First-principles data

Experimentally, Rb3TaO8 (I-42m) has a volume of 16.76 Å³/atom (diffraction). According to PET-OMAD-S (machine-learned potential), Rb$_3$TaO$_8$ [I-42m, tetragonal] has an average volume per atom of 16.5 Å³ per atom.
At the DFT (r2SCAN) level, IrPt [P-6m2, hexagonal] shows a calculated band gap of 0.00 eV.